Task: estimate the DFT-r2SCAN result for RbIO2F2 (space group Pca21, no. 29).
Answer: energy above hull 0.0 meV/atom, cohesive energy 3.12 eV/atom, density 4.12 g/cm³ and formation energy with spin-orbit coupling -1.538 eV/atom
In the lab, it shows a formation enthalpy of -875.3 kJ/mol (298 K, solution calorimetry).

Task: estimate the DFT-r2SCAN result for Ag2PbCuF8 (space group P-1, no. 2).
Answer: volume 15 Å³ per atom

Q: What does DFT-r2SCAN give for β-PbTeO3?
A: The shear modulus is 21.0 GPa, the Young's modulus is 52.6 GPa, the Poisson ratio is 0.25, the density is 7.37 g/cm³, the hydrostatic bulk modulus is 35.8 GPa and the universal anisotropy index is 1.7.
In the lab, PbTeO3 (monoclinic) shows a density of 7.282 g/cm³ (X-ray density).

Task: estimate the DFT-r2SCAN result for CaCo2Ga (space group Pmma, no. 51).
Answer: resistivity times mean free path along worst axis 23.0 ×10⁻¹⁶ Ω m² and spin polarisation of current 60 %